DFT results

* YBaCuCrO5 in P4mm, no. 99: CHGNet 0.3.0 (machine-learned potential) elastic stiffness constant C44 24.81 GPa, ν_H 0.319, isotropic aggregate V_P 5.003 km/s, transverse elastic wave velocity in the polycrystal 2.582 km/s, Debye temperature from elastic wave velocities 363.8 K
* TaNbO4 in Pmn21: SevenNet-0 (machine-learned potential) (remark: without LO-TO splitting) highest phonon wavenumber at q = 0 (without LO–TO splitting) 594 cm^-1
* Mn3B2TiO8 in Pmc21, no. 26: PBE+U lattice parameter along the a axis 3.232 Å, length of lattice vector b 9.640 Å, unit cell dimension c 9.758 Å
* cubic SrRuO3 in Pm-3m, no. 221: PBE mean atomic volume 13 Å³/atom [experiment: SrRuO3 (Pnma): volume = 12.08 Å³/atom (diffraction)]
* AgCuAs2Se2 in Pmn21, no. 31: PBE ΔE_f -0.1 eV atom⁻¹
* CuGaBr4, sheet: HSE06 calculated electronic band gap 1.8 eV
* SrPbF4 in R-3m, no. 166, -1% biaxial strain in the (0001) plane: PBE strain along the (0001) plane normal 1.035 %
* hexagonal InGaO3 in P63/mmc, -1% biaxial strain in the (0001) plane: rev-vdW-DF2 (remark: doubtful) hole conductivity effective mass (directional harmonic mean) 1.701 m_0
* Si5C4Ge in Imm2, -1.5% biaxial strain in the (001) plane: SCAN DOS within ~0.2 eV of E_F 0.083 states/eV per atom
* Pd, at 6 GPa: MEAM (force field) mean atomic volume 14 Å³/atom [experiment: Pd (Fm-3m) at ambient pressure: volume = 14.75 Å³/atom (diffraction)]
* PrPdInO4 in I4mm: PBE theoretical density 7.589 g/cm³, mean nearest-neighbour distance 2.165 Å, lattice parameter along the a axis 3.995 Å, unit cell dimension c 11.69 Å, ⟨d⟩ from the Pr site to its 4 NNs 2.343 Å
* ZrSiO4 in Cmmm, no. 65, at 12 GPa: rigid-ion Morse (force field) mean atomic volume 10 Å³/atom [experiment: ZrSiO4 (I41/amd) at ambient pressure: volume = 10.91 Å³/atom (diffraction)]
* HfNbP2 in P-6m2, no. 187: PBEsol DOS within ~0.2 eV of E_F 0.429 states/eV per atom
* WMoS4, sheet, +3% uniaxial strain in its plane, at right angles to a shortest lattice vector: PBEsol lattice parameter along the a axis 3.125 Å, length of lattice vector b 5.609 Å, mean nearest-neighbour distance 2.395 Å, distance between the outermost atomic planes 3.099 Å, shortest S–neighbor distance in the first coordination shell 2.393 Å, longest S–X distance (X = first-shell neighbor) 2.425 Å
* Sr3FeN3 in P63/m, no. 176, on the lattice of Ba3FeN3: PBEsol (remark: doubtful) DOS within ~0.4 eV of E_F 0.260 states/eV per atom
* phi-AgIn2 in I4/mcm, no. 140, +3.6% biaxial strain in the (100) plane, other dimensions held: PBEsol DOS within ~0.2 eV of E_F 0.407 states/eV per atom, average in-plane stress (tensile positive) 4.456 GPa
* Co4ZnGe3 in R3, no. 146: MACE-MPA-0 (machine-learned potential) (remark: without LO-TO splitting) highest phonon wavenumber at q = 0 (without LO–TO splitting) 281 cm^-1
* Y3Si6N11 in P4bm, no. 100: GFN1-xTB (tight binding) (remark: doubtful) hole conductivity effective mass (directional harmonic mean) 4.459 m_0
* CdSn5Se6 in Cmm2, no. 35: rVV10 theoretical density 5.653 g/cm³, mean nearest-neighbour distance 2.899 Å, lattice parameter along the a axis 7.587 Å, length of lattice vector b 22.31 Å, unit cell dimension c 4.096 Å, ⟨d⟩ from the Se site to its 4 NNs 2.981 Å
* Cd5SSe4 in R3m, no. 160: PET-OMat-S (machine-learned potential) bulk modulus K 46 GPa
* Si2CO6 in C2, no. 5, +1.2% uniaxial strain along [010]: MACE-MPA-0 (machine-learned potential) mean atomic volume 11 Å³/atom
* gaspéite (NiCO3): PBEsol (remark: doubtful) hole conductivity effective mass (directional harmonic mean) 3.156 m_0
* CaMn2Se3 in P-3m1: r2SCAN (remark: not the ground state) mean atomic volume 22 Å³/atom
* KCdI3 in Pm-3m, no. 221, at 8 GPa: r2SCAN (remark: without LO-TO splitting) highest phonon wavenumber at q = 0 (without LO–TO splitting) 205 cm^-1
* Zr2MoN3 in Immm, no. 71: LDA DOS within ~0.2 eV of E_F 0.421 states/eV per atom
* vacancy-ordered double perovskite Rb2SnCl6 in Fm-3m, no. 225, -3% uniaxial strain along [110]: HSE06 calculated E_g^dir 3.734 eV [experiment: unstrained Rb2SnCl6 (Fm-3m): optical gap = 4.42 eV (powder, diffuse reflectance)]
* NiFe5Pt2 in Cmmm, no. 65: MACE-MPA-0 (machine-learned potential) ΔE_f -0.1 eV atom⁻¹
* Ca6ZrO8 in Fm-3m, no. 225: PBE (remark: doubtful) hole conductivity effective mass (directional harmonic mean) 1.355 m_0
* HfWTi2O8 in Cm: MACE-MPA-0 (machine-learned potential) lowest q = 0 optical phonon frequency ν_opt (minus sign if imaginary) 72.96 cm^-1
* Mg2ZnO3 in P-3m1, no. 164, +2.4% biaxial strain in the (0001) plane: LDA mean atomic volume 9 Å³/atom
* Ni4GeSi in Pmmn, +1.6% uniaxial strain along [010]: PBE mean atomic volume 12 Å³/atom
* NbNiSi4 in F222, no. 22, at 8 GPa: PBE lattice parameter along the a axis 4.545 Å, length of lattice vector b 7.914 Å, unit cell dimension c 8.829 Å, theoretical density 5.521 g/cm³, mean nearest-neighbour distance 2.563 Å, shortest Si–neighbor distance in the first coordination shell 2.556 Å